| crystal | symmetry | functional | remark | calculated band gap [eV] | lab value |
|---|---|---|---|---|---|
| Al1 Bi1 Cl4 Te1 | I-4 | G0W0 with spin-orbit coupling | - | 2.31 | - |
| Cs1 Se3 Te1 | P21/c | DD-r²SCANH with spin-orbit coupling | - | 1.40 | - |
| As1 Cu1 In2 Te2 | I-4m2 | r2SCAN | without spin-orbit coupling | 0.09 | - |
| O14 Sn1 Ti3 Y4 | R-3m | HSE06 | - | 4.84 | - |
| O7 Sn2 Sr3 | Cmc21 | DD-r²SCANH with spin-orbit coupling | - | 5.43 | - |
| Bi1 O3 Y1 | R3c | DD-r²SCANH with spin-orbit coupling | - | 4.50 | Bi1 O3 Y1 (defective fluorite-type cubic, Fm-3m): smallest direct gap = 3.6 eV (film, spectroscopic ellipsometry and optical transmission) |
| Br6 In1 Sb1 | C2 | HSE06 | - | 2.95 | - |
| ordered Ge0.125Si0.875O2 | Immm | HSE06 | - | 6.73 | - |